First-principles data

Crystal	Symmetry	Case	Method	Remark	Result	lab value
tetragonal Mo1 Ru6 Ti1	No. 123	-	r2SCAN	-	volume 14.1 Å³ per atom	-
rhombohedral C1 Ga1 Mo2	No. 160	-	r2SCAN	-	phonon-limited resistivity at 300 K 18.6 μΩ cm	-
cubic Al1 Co2 Fe1	No. 225	-3.6% uniaxial strain along [001]	r2SCAN	-	density of states within about 0.2 eV of the Fermi level 0.274 states/eV per atom; mean Fermi velocity 6.045 10⁵ m/s; spin polarisation near the Fermi level 36.35 %; largest spin moment on one atom 2.935 μB; energy relative to the unstrained cell 9.904 meV/atom; uniaxial stress, positive in tension -8.321 GPa	CoFe0.5Al0.5 (Pm-3m): ordered moment = 2.68 μB (film, 10 nm, for Fe, 300 K, XMCD sum rules)
rock-salt CsBr	-	-	MS2	doubtful: it includes the strain energy of another functional's geometry	energy relative to the CsCl type structure -11.57 meV/atom	-
Ag2HgSiSe4	I-42m	-	r2SCAN	-	formation energy -0.32 eV per atom	-
trigonal As1 Ca1 Mg2 P1	No. 164	2 + 2 superlattice	r2SCAN	-	hole mass (harmonic mean over directions) 0.346 m_e	-
In2Al2As3N	Amm2	-	mBEEF	-	density of states within about 0.2 eV of the Fermi level 0.104 states/eV per atom	-
hexagonal C3 Ca3 Se1	No. 187	-2.25% uniaxial strain along [0001]	SG4	-	volume 18.2 Å³ per atom	-
monoclinic Hf1 Ni1 Si4 Ti2	No. 6	-	r2SCAN	-	mean distance from the Ni site to its 7 nearest neighbours 2.508 Å	-
triclinic As1 Ga4 In2 N1 P4	No. 1	-	LDA (VWN)	doubtful: it includes the strain energy of another functional's geometry	energy of mixing from In6NP4As and Ga6NP4As in the R3 structure -5.907 meV/atom	-
trigonal Cs1 F6 Ga1 Zn1	No. 149	-	PBEsol	-	elastic constant C33 44.46 GPa; elastic constant C44 11.87 GPa; Poisson's ratio (Hill average) 0.330; longitudinal speed of sound in a polycrystal 3.725 km/s; transverse speed of sound in a polycrystal 1.877 km/s; elastic Debye temperature 241.4 K	-
RbNaMgO2	C2/c	+1.5% biaxial strain in the (001) plane	r2SCAN	-	energy relative to the unstrained cell 2.210 meV/atom; mean in-plane stress, positive in tension 1.463 GPa	-
zinc-blende BeO	-	+3% biaxial strain in the (001) plane	PET-OMat-S (machine-learned potential)	-	volume 7.3 Å³ per atom	unstrained BeO (P63mc): volume = 6.90 Å³/atom (diffraction)
IrPdSi2	Pmc21	-	PBEsol	-	bulk modulus 199 GPa	-
monoclinic As1 Cd4 Cs2 K2 P3	No. 8	-	HISS	-	calculated band gap 1.14 eV	-
tetragonal Mo7 Rh1	No. 123	-	HSE06	doubtful: it includes the strain energy of another functional's geometry	formation energy 0.10 eV per atom	-
tetragonal Ge2 Pd2 Y1	No. 139	-	r2SCAN	-	lattice constant a 4.242 Å; lattice constant c 10.12 Å; density 8.154 g/cm³; mean distance to the nearest neighbour 2.615 Å; shortest distance from Y to its first shell of neighbours 3.235 Å; longest distance from Y to its first shell of neighbours 3.301 Å	-
trigonal C1 Hf2 N4	No. 164	-	G0W0+BSE	-	binding energy of the lowest direct exciton 0.347 eV; refractive index at 589 nm with excitons 2.537	-
trigonal Au2 Ga2 Sn1	No. 164	-	SCAN+rVV10	-	volume 20.0 Å³ per atom	-
trigonal Pt3 Se10 Sn1 Ti1	No. 156	at 1.5 GPa	OFR2	-	density of states within about 0.4 eV of the Fermi level 0.238 states/eV per atom	-
zinc-blende SiGe	F-43m	+1.5% biaxial strain in the (111) plane	HSE06	-	calculated band gap 1.05 eV	Si0.5Ge0.5 (alloy, amorphous): optical gap = 1.43 eV (film, hydrogenated a-Si,Ge:H, about 50 at.% Ge, magnetron sputtered, Tauc plot)
monoclinic Al1 Pd5	No. 12	-	HISS	without LO-TO splitting	highest zone-center phonon 239 cm⁻¹	-
half-Heusler YPdSb	F-43m	-	LDA	-	formation energy -1.18 eV per atom	-
orthorhombic Ni1 Ru1 Y2 Zn1	No. 44	-	HSEsol	-	density of states within about 0.2 eV of the Fermi level 0.456 states/eV per atom	-
cubic La1 Mg3	No. 225	-	r²SCAN-L	-	volume 25.7 Å³ per atom	volume = 26.16 Å³/atom (diffraction)
tetragonal Fe1 I4 Na1	No. 82	-	PET-OMat-S (machine-learned potential)	-	volume 50.1 Å³ per atom	-
cubic Ge2 In2 S7	No. 227	-	HSE06	without LO-TO splitting	highest zone-center phonon 405 cm⁻¹	-
trigonal Fe5 Sn1	No. 164	-	optB88-vdW	-	volume 12.9 Å³ per atom	-
orthorhombic Cl2 H5 N1	No. 44	at 8 GPa	HSE06+D3	-	volume 10.6 Å³ per atom	-
orthorhombic C1 N2 Zr3	No. 71	-	PBEsol	-	longitudinal speed of sound in a polycrystal 8.238 km/s; transverse speed of sound in a polycrystal 4.888 km/s; elastic Debye temperature 701.7 K	-
monoclinic Ag4 As1 Ba2 Sb3 Sr2	No. 8	-	HSE06	-	volume 29.3 Å³ per atom	-
tetragonal Al1 Pd2 Pt1	No. 123	-	r2SCAN	-	density of states within about 0.2 eV of the Fermi level 0.748 states/eV per atom; mean Fermi velocity 3.864 10⁵ m/s	-